Computed values

Stillinger-Weber (force field) predicts that ordered Cd0.4Hg0.4Zn0.2Te (R3m) has a VRH shear modulus G of 17.45 GPa, a Young's modulus E in the Hill approximation of 46.34 GPa, a C11 of 73.02 GPa, a C12 of 33.97 GPa, a C13 of 30.13 GPa and a C33 of 70.17 GPa.

CHGNet 0.3.0 (machine-learned potential) predicts that MgCd5S6 (Cm) has an average volume per atom of 25.7 Å³/atom.

PET-OMAD-S (machine-learned potential) predicts that ordered Cd0.25Zn0.75Se0.75Te0.25 (Cm) has an enthalpy of formation of -0.54 eV per atom.

vdW-DF-cx gives SnTiNbTaS8 (P-1) a D(E) averaged from about 0.4 eV below to about 0.4 eV above E_F of 0.423 states/eV per atom.

PBEsol gives Sn2ZrSc3 (P-4m2) a ρ(300 K) of 71.6 μΩ cm.

MACE-MPA-0 (machine-learned potential) gives PtAgCu2 (Fm-3m) a C11 of 137.6 GPa, a C12 of 137.7 GPa and a C44 of 86.90 GPa.

PBEsol gives KBaSrO6I (R3) an enthalpy of formation of -1.78 eV per atom.

HISS predicts that TaNi6Ga (P4/mmm) has a calculated energy band gap of 0.00 eV.

HSE06 predicts that GaCu2Pd (P4/mmm) (remark: doubtful: differences from other cells or methods may come from unequal k-meshes, smearings or other settings; without LO-TO splitting) has a highest optical phonon frequency at Γ of 222 1/cm.

PBEsol predicts that NbSrNO2 (P4mm) has a lowest zone-center optical phonon frequency (negative if imaginary) of 129.9 1/cm, a mean electronic dielectric constant ε_∞ of 5.744 and a mean long-wavelength refractive index of 2.397.

PET-MAD-S 1.6 (machine-learned potential) predicts that CSi3 (P3m1) has a lowest zone-center optical phonon frequency (negative if imaginary) of 78.20 1/cm.

PBEsol predicts that In2Zn3Se6 (R3) has an average electron effective mass of 0.09 m_e.

PBEsol gives ordered LiNbSe1.5S0.5 (P3m1) (uniaxially strained by +3% along [11-20]) an average volume per atom of 17.3 Å³/atom.

LDA gives ordered Rb2S0.5Se0.5 (P4/mmm) an enthalpy of formation of -1.12 eV per atom.

PBEsol gives Ir2YB2C (I4/mmm) an average volume per atom of 12.3 Å³/atom.

HSE06 predicts that Zn2NiCo (P4/mmm) has a calculated energy band gap of 0.00 eV.

PBEsol gives ZnRh2Nb (P4/mmm) (remark: without LO-TO splitting) a highest optical phonon frequency at Γ of 220 1/cm.

DD-r2SCANH predicts that ZnSrO2 (Pnma) (pressurized to 8 GPa) has a calculated energy band gap of 5.22 eV. Experiment gives ZnSrO2 (Pnma) a band gap of 3.95 eV (nanostructure, optical absorption edge).

PBE0 gives M-TaYO4 an average volume per atom of 12.2 Å³/atom. In experiments on TaYO4 (P2/c), the volume is 12.22 Å³/atom (diffraction).

PBEsol+SOC predicts that Fe2O3 (R-3c) has a net magnetization of 0.40 Bohr magnetons per atom. In experiments on it, the saturation moment per atom is 0.002 μB (α (hematite), in a saturating field, along perpendicular to [111], weak ferromagnetic moment of canted antiferromagnet).

PET-OMAD-S (machine-learned potential) gives GaSb3N3As (P3m1) (remark: without LO-TO splitting) a highest optical phonon frequency at Γ of 531 1/cm.

AM05 gives Na4Cl3Br (Pm-3m) a mean electronic dielectric constant ε_∞ of 2.572, a mean long-wavelength refractive index of 1.604 and a Δn (n_e − n_o) of 0.000.

optB86b-vdW gives Ga6InSb5As2 (R3m) a D(E) averaged from about 0.4 eV below to about 0.4 eV above E_F of 0.054 states/eV per atom.

PBEsol predicts that In2Te5 (I4/m) (remark: doubtful) has an ε(0) of 24.6.